First-principles data

1. Mo₄IrPt₂Ni in Amm2, #38: DFT-PBEsol calculated band gap 0.00 eV
2. Hf₂VIn in P4/mmm, #123: DFT-r2SCAN reflectance at 589 nm 48.43 %, refractive index at 589 nm 4.112, refractive index at 193 nm 1.074, extinction coefficient at 193 nm 2.075
3. Mn₆NiBi₂ in P6̄2m, #189, -1% equibiaxial strain in (101̄0): rev-vdW-DF2 (remark: doubtful) net moment 0.03 μB/atom
4. AgPtAu₆ in I4/mmm, #139: EAM (force field) volume 16.6 Å³/atom
5. Co₃Ni₃GeSi₅ in Pmm2, #25, -1.5% equibiaxial strain in (001): DFT (LDA) net moment 0.08 μB/atom
6. GaAl₃N₃Sb in Cm, #8: DFT-HSE06 calculated band gap 0.00 eV
7. Sr2LiAgIn4Pb2 in Amm2: DFT-r2SCAN (remark: doubtful: the result may have an error that comes from the set-up or the analysis) mean distance from the Pb site to its first shell of neighbours 2.974 Å
8. C₁₀H₁₀I₂CdN₆O₂ in P1̄, #2: GW (G0W0 from r2SCAN) calculated smallest direct gap 4.271 eV
9. UPt₄Cd in F4̄3m, #216: MS1 (remark: not the ground state) volume 17.4 Å³/atom
10. CsSnH in P21/m: BEEF-vdW transverse speed of sound in a polycrystal 1.140 km/s, elastic Debye temperature 113.9 K
11. TaZr₂C in Cmmm, #65: PET-OMat-S (machine-learned potential) energy of formation -0.31 eV/atom
12. orthorhombic perovskite BaTiO₃: PBEsol+D3(BJ)-ATM volume 12.4 Å³/atom; vs observed: volume 12.85 Å³/atom (diffraction)
13. Si₂GeC₃ in Cm, #8: DFT-r2SCAN lattice constant a 31.20 Å, lattice constant b 3.128 Å, lattice constant c 5.415 Å, density 4.206 g/cm³, mean distance to the nearest neighbour 1.896 Å, β of the conventional cell 99.98 °
14. SrCo₂SiGe in I4mm, #107: MACE-MPA-0 (machine-learned potential) bulk modulus 60 GPa
15. FeCoPtPd in Pmmm: DFT-PBEsol lowest optical phonon at the zone centre (negative if imaginary) 111.7 cm⁻¹
16. BeHgZn₂Se₄ in R3m, #160: TPSS calculated smallest direct gap 0.545 eV
17. pyrite-type PbO₂ in Pa3̄, #205, uniaxially strained by +4.5% along [001]: TM energy relative to the unstrained cell 9.895 meV/atom, uniaxial stress, positive in tension 5.596 GPa
18. Co₂CuAl₄ in R3̄m, #166: SevenNet-0 (machine-learned potential) lowest optical phonon at the zone centre (negative if imaginary) 106.4 cm⁻¹
19. PbGe3SSe3 in Cm: DFT-r2SCAN (remark: doubtful: it relaxed to a cell whose proportions differ from the given one's by over 8%) mean electron mass 0.23 m_e
20. Hf4IrRhCo2 in Amm2: MACE-MPA-0 (machine-learned potential) bulk modulus 164 GPa
21. CoI3 in C2/m: r2SCAN+rVV10 shortest distance from I to its first shell of neighbours 2.588 Å, longest distance from I to its first shell of neighbours 2.599 Å
22. MgTi2TaO6 in R3, -0.8% biaxial strain in the (0001) plane: DFT-PBEsol (remark: doubtful: the average over energy may be far from the value at the Fermi level itself, and can even change the other way) density of states within about 0.2 eV of the Fermi level 0.441 states/eV per atom
23. AlB2-type CrB2 in P6/mmm, +1% uniaxial strain along [0001]: LAK calculated band gap 0.00 eV; vs observed: unstrained CrB2 (P6/mmm): band gap 0 eV (a metal, no gap)
24. LaScAl₂O₆ in Imm2, #44, +0.8% equibiaxial strain in (001): DFT-r2SCAN volume 10.4 Å³/atom